First-principles data

Within PET-MAD-S 1.6 (machine-learned potential), InSb (space group R3m) (on the lattice of BiSb) is found to have an isotropic shear modulus μ (Hill approximation) of 9.59 GPa, a polycrystalline Young's modulus (Hill) of 24.52 GPa, a C11 of 36.22 GPa, a C12 of 14.15 GPa, a C13 of 9.90 GPa and a C33 of 28.31 GPa. Experiment gives unstrained InSb (F-43m) a shear modulus of 22.1 GPa (isotropic average of measured elastic constants). Experiment gives unstrained InSb (zincblende, F-43m) a Young's modulus of 61.9 GPa (isotropic polycrystal average). Within SevenNet-l3i5 (machine-learned potential), trigonal MgIr2Sn2 (space group P-3m1) is found to have an isotropic shear modulus μ (Hill approximation) of 34.29 GPa, a polycrystalline Young's modulus (Hill) of 93.98 GPa, a C11 of 162.1 GPa, a C12 of 95.27 GPa, a C13 of 92.57 GPa and a C33 of 206.9 GPa. monoclinic Ba3Al2GeSi (space group C2/c) was studied in PET-OMat-S (machine-learned potential), where its isotropic shear modulus μ (Hill approximation) equals 18.77 GPa, its polycrystalline Young's modulus (Hill) equals 47.31 GPa, its largest normal-mode wavenumber at the simulation cell's Brillouin-zone center equals 355.4 cm⁻¹, its total energy with respect to the Imm2-ordered phase equals 0.018 meV per atom, its polycrystalline Poisson's ratio ν (Hill average) equals 0.260 and its polycrystalline P-wave velocity equals 3.719 km s⁻¹. Within MACE-MPA-0 (machine-learned potential), BaTiH4 (space group R-3m) is found to have an isotropic shear modulus μ (Hill approximation) of 23.89 GPa, a polycrystalline Young's modulus (Hill) of 59.81 GPa, a C11 of 58.78 GPa, a C12 of 22.46 GPa, a C13 of 25.31 GPa and a C33 of 113.2 GPa. Within PET-OMat-S (machine-learned potential), B2 TiRu (space group Pm-3m) is found to have an isotropic shear modulus μ (Hill approximation) of 108.5 GPa, a polycrystalline Young's modulus (Hill) of 276.9 GPa, a C11 of 400.7 GPa, a C12 of 109.2 GPa, a C44 of 88.89 GPa and a polycrystalline Poisson's ratio ν (Hill average) of 0.276. Within rVV10, C22H12O4 (space group P-1) (remark: doubtful: the cell isn't fully relaxed) is found to have an isotropic shear modulus μ (Hill approximation) of 5.46 GPa, a polycrystalline Young's modulus (Hill) of 14.47 GPa and a polycrystalline Poisson's ratio ν (Hill average) of 0.325. rhombohedral WPt2Al4 (space group R-3m) was studied in MACE-MPA-0 (machine-learned potential), where its isotropic shear modulus μ (Hill approximation) equals 84.27 GPa, its polycrystalline Young's modulus (Hill) equals 219.4 GPa, its C11 equals 303.9 GPa, its C12 equals 140.3 GPa, its C13 equals 122.8 GPa and its C33 equals 283.7 GPa. Within PET-OMat-S (machine-learned potential), B19 WIr is found to have an isotropic shear modulus μ (Hill approximation) of 166.2 GPa, a polycrystalline Young's modulus (Hill) of 424.0 GPa, a polycrystalline Poisson's ratio ν (Hill average) of 0.275, a polycrystalline P-wave velocity of 5.106 km s⁻¹, an isotropic aggregate VS of 2.844 km s⁻¹ and a Debye temperature ΘD from the average sound velocity of 380.7 K. Within MACE-MPA-0 (machine-learned potential), La2PdCuSi4 (space group Amm2) is found to have an isotropic shear modulus μ (Hill approximation) of 51.40 GPa, a polycrystalline Young's modulus (Hill) of 129.9 GPa, a polycrystalline Poisson's ratio ν (Hill average) of 0.264, a polycrystalline P-wave velocity of 5.160 km s⁻¹, an isotropic aggregate VS of 2.924 km s⁻¹ and a Debye temperature ΘD from the average sound velocity of 360.6 K. rhombohedral FrK2Ag3Sb2 (space group R-3m) was studied in r2SCAN, where its isotropic shear modulus μ (Hill approximation) equals 11.53 GPa, its polycrystalline Young's modulus (Hill) equals 29.21 GPa, its C11 equals 34.37 GPa, its C12 equals 13.21 GPa and its C13 equals 15.15 GPa. orthorhombic Sc2CoGa2 (space group Amm2) was studied in MACE-MPA-0 (machine-learned potential), where its isotropic shear modulus μ (Hill approximation) equals 42.31 GPa, its polycrystalline Young's modulus (Hill) equals 108.3 GPa, its polycrystalline Poisson's ratio ν (Hill average) equals 0.279, its polycrystalline P-wave velocity equals 4.975 km s⁻¹, its isotropic aggregate VS equals 2.753 km s⁻¹ and its Debye temperature ΘD from the average sound velocity equals 354.1 K. tetragonal PtCu2Al (space group P4/mmm) was studied in MACE-MPA-0 (machine-learned potential), where its isotropic shear modulus μ (Hill approximation) equals 59.52 GPa, its polycrystalline Young's modulus (Hill) equals 159.7 GPa, its C11 equals 205.8 GPa, its C12 equals 166.7 GPa, its C13 equals 130.7 GPa and its C33 equals 246.5 GPa. Within PET-MAD-S 1.6 (machine-learned potential), Cu4PbSiS4Se2 (space group Cm) is found to have an isotropic shear modulus μ (Hill approximation) of 20.65 GPa, a polycrystalline Young's modulus (Hill) of 55.92 GPa, a polycrystalline Poisson's ratio ν (Hill average) of 0.354, a polycrystalline P-wave velocity of 4.165 km s⁻¹, an isotropic aggregate VS of 1.978 km s⁻¹ and a Debye temperature ΘD from the average sound velocity of 242.7 K. Within PET-OMat-S (machine-learned potential), trigonal NaLi2AcBi2 (space group P-3m1) is found to have an isotropic shear modulus μ (Hill approximation) of 25.34 GPa, a polycrystalline Young's modulus (Hill) of 60.13 GPa, a C11 of 70.27 GPa, a C12 of 14.43 GPa, a C13 of 15.31 GPa and a C33 of 58.02 GPa. Within PBEsol, monoclinic In5Ga3Bi8 (space group C2/m) is found to have an isotropic shear modulus μ (Hill approximation) of 13.44 GPa, a polycrystalline Young's modulus (Hill) of 37.08 GPa, a polycrystalline Poisson's ratio ν (Hill average) of 0.380, a polycrystalline P-wave velocity of 2.767 km s⁻¹, an isotropic aggregate VS of 1.218 km s⁻¹ and a Debye temperature ΘD from the average sound velocity of 134.6 K. trigonal Ga3AlNAs3 (space group P3m1) was studied in PET-OMat-S (machine-learned potential), where its isotropic shear modulus μ (Hill approximation) equals 32.07 GPa, its polycrystalline Young's modulus (Hill) equals 83.40 GPa, its C11 equals 105.7 GPa, its C12 equals 58.71 GPa, its C13 equals 35.48 GPa and its C33 equals 158.4 GPa. monoclinic Au2Al2GeO6 (space group C2/m) was studied in SevenNet-l3i5 (machine-learned potential), where its isotropic shear modulus μ (Hill approximation) equals 53.40 GPa, its polycrystalline Young's modulus (Hill) equals 141.6 GPa, its polycrystalline Poisson's ratio ν (Hill average) equals 0.326, its polycrystalline P-wave velocity equals 5.261 km s⁻¹, its isotropic aggregate VS equals 2.673 km s⁻¹ and its Debye temperature ΘD from the average sound velocity equals 384.8 K. tetragonal ZrV2WN2 (space group I-4m2) was studied in PET-MAD-S 1.6 (machine-learned potential), where its isotropic shear modulus μ (Hill approximation) equals 117.7 GPa, its polycrystalline Young's modulus (Hill) equals 305.1 GPa, its largest normal-mode wavenumber at the simulation cell's Brillouin-zone center equals 633.5 cm⁻¹, its total energy with respect to the P4mm-ordered phase equals -97.29 meV per atom, its polycrystalline Poisson's ratio ν (Hill average) equals 0.296 and its polycrystalline P-wave velocity equals 6.555 km s⁻¹. PbMgSn2Te4 (space group Cmmm) was studied in PBEsol, where its isotropic shear modulus μ (Hill approximation) equals 25.72 GPa, its polycrystalline Young's modulus (Hill) equals 65.35 GPa, its polycrystalline Poisson's ratio ν (Hill average) equals 0.270, its polycrystalline P-wave velocity equals 3.493 km s⁻¹, its isotropic aggregate VS equals 1.959 km s⁻¹ and its Debye temperature ΘD from the average sound velocity equals 208.2 K. Within EAM (force field), Pd6NiAg (space group P4/mmm) is found to have an isotropic shear modulus μ (Hill approximation) of 46.31 GPa, a polycrystalline Young's modulus (Hill) of 127.7 GPa, a C11 of 212.6 GPa, a C12 of 161.8 GPa, a C13 of 157.7 GPa and a C33 of 207.5 GPa. monoclinic CuZnInSe3 (space group Cm) was studied in r2SCAN, where its isotropic shear modulus μ (Hill approximation) equals 25.36 GPa, its polycrystalline Young's modulus (Hill) equals 67.01 GPa, its polycrystalline Poisson's ratio ν (Hill average) equals 0.321, its polycrystalline P-wave velocity equals 4.161 km s⁻¹ and its isotropic aggregate VS equals 2.136 km s⁻¹. Within PET-OMAD-S (machine-learned potential), orthorhombic Cs2PdSe2 (space group Immm) is found to have an isotropic shear modulus μ (Hill approximation) of 12.39 GPa, a polycrystalline Young's modulus (Hill) of 32.31 GPa, a polycrystalline Poisson's ratio ν (Hill average) of 0.304, a polycrystalline P-wave velocity of 2.788 km s⁻¹, an isotropic aggregate VS of 1.480 km s⁻¹ and a Debye temperature ΘD from the average sound velocity of 156.5 K. Within PET-OMat-S (machine-learned potential), tetragonal AlNb4Mo5 (space group P4/mmm) is found to have an isotropic shear modulus μ (Hill approximation) of 53.11 GPa, a polycrystalline Young's modulus (Hill) of 146.4 GPa, a C11 of 293.2 GPa, a C12 of 145.0 GPa, a C13 of 151.6 GPa and a C33 of 315.7 GPa. Within SevenNet-0 (machine-learned potential), orthorhombic Sn2PbSi5 (space group Cmm2) (remark: doubtful: it relaxed to a cell whose proportions differ from the given one's by over 8%) is found to have an isotropic shear modulus μ (Hill approximation) of 18.80 GPa, a polycrystalline Young's modulus (Hill) of 50.89 GPa, a polycrystalline Poisson's ratio ν (Hill average) of 0.353, a polycrystalline P-wave velocity of 4.237 km s⁻¹, an isotropic aggregate VS of 2.019 km s⁻¹ and a Debye temperature ΘD from the average sound velocity of 227.3 K.